Computed values

| Crystal | Space group | Functional | Remark | Result | expt. |
|---|---|---|---|---|---|
| rhombohedral As2GeTe4 | R3m | r2SCAN+rVV10 | - | net spin moment 0.00 μB/atom | - |
| cubic BeF4K2 | F-43m | HSE | - | volume 15.3 Å³ per atom | BeF4K2 (Pnma): volume = 14.41 Å³/atom (diffraction) |
| cubic BaIr2 | Fd-3m | r²SCAN | - | net spin moment 0.18 μB/atom | - |
| orthorhombic BrILi2 | Pmc2_1 | r2SCAN+rVV10 | - | density 3.24 g/cm^3; decomposition energy ΔEd (compound minus competing phases) 14 meV atom⁻¹; E_coh 3.08 eV atom⁻¹ | - |
| AgScS2 | R-3m | HSE | - | calculated band gap 2.46 eV | - |
| tetragonal La2O2Sb | I4/mmm | r²SCAN | - | formation energy from the elements -2.95 eV atom⁻¹ | - |
| V3SeCl7 | P3m1 | r2SCAN+U+rVV10 | - | density 3.20 g/cm^3; decomposition energy ΔEd (compound minus competing phases) 63 meV atom⁻¹ | - |
| orthorhombic NbSb2Ti3 | Immm | GGA-PBE | - | formation energy from the elements -0.45 eV atom⁻¹ | - |
| triclinic Fe2NbO6Sc | P1 | r2SCAN+U | - | maximum atomic magnetic moment μ_max 3.40 μB; μ0M 0.00 T; magnetic energy difference ΔE = E_other − EFM (lowest-energy other order) -23 meV per magnetic atom | - |
| triclinic BrClPt | P-1 | r2SCAN+rVV10 | - | density 7.16 g/cm^3; E_coh 3.39 eV atom⁻¹ | - |
| orthorhombic HMn3O6 | Pmn2_1 | r2SCAN+U | - | volume 8.9 Å³ per atom | - |
| cubic MoNbTiV | F-43m | GGA-PBE | - | calculated band gap 0.00 eV | - |
| NaLiBa2H6 | P4mm | r²SCAN | - | density 3.18 g/cm^3; decomposition energy ΔEd (compound minus competing phases) 82 meV atom⁻¹; E_coh 2.55 eV atom⁻¹ | - |
| tetragonal Ce10Co2Si5 | I422 | r²SCAN | - | DOS at the Fermi level 0.834 per eV per atom | - |
| hexagonal N2Nb4SSi | P-6m2 | r2SCAN+rVV10 | - | density 7.06 g/cm^3; decomposition energy ΔEd (compound minus competing phases) 266 meV atom⁻¹; E_coh 6.50 eV atom⁻¹; DOS at the Fermi level 0.49 per eV per atom | - |
| U5CN3 | R3m | r²SCAN | the magnetic order is undecided | maximum atomic magnetic moment μ_max 1.73 μB; μ0M 0.00 T; absolute spin polarisation at the Fermi level 0.0 %; magnetic energy difference ΔE = E_other − EFM (lowest-energy other order) -4 meV per magnetic atom | - |
| orthorhombic AsAuTe | Pca2_1 | r2SCAN+D4 | - | volume 26.0 Å³ per atom | - |
| monoclinic Mn2O6Ti | C2/m | r2SCAN+U | - | density 4.58 g/cm^3; decomposition energy ΔEd (compound minus competing phases) 14 meV atom⁻¹ | - |
| tetragonal BrCs2H | P4/mmm | HSE | - | calculated band gap 4.06 eV | - |
| monoclinic Au2Li2Si | C2/m | r²SCAN | - | formation energy from the elements -0.44 eV atom⁻¹ | - |
| rhombohedral CuNaS4Sc2 | R3m | r²SCAN | - | volume 19.1 Å³ per atom | - |
| Fe2Te3Se | R-3 | r²SCAN | - | volume 22.1 Å³ per atom | - |
| La2MgCo6 | I41/amd | GGA-PBE | - | maximum atomic magnetic moment μ_max 1.28 μB; μ0M 0.49 T; absolute spin polarisation at the Fermi level 75 %; magnetic energy difference ΔE = E_other − EFM (lowest-energy other order) 51 meV per magnetic atom | - |
| monoclinic Cl5W | C2/m | r²SCAN | - | formation energy from the elements -1.05 eV atom⁻¹ | Cl5W (NbCl5 type, C2/m): formation enthalpy = -513 kJ/mol |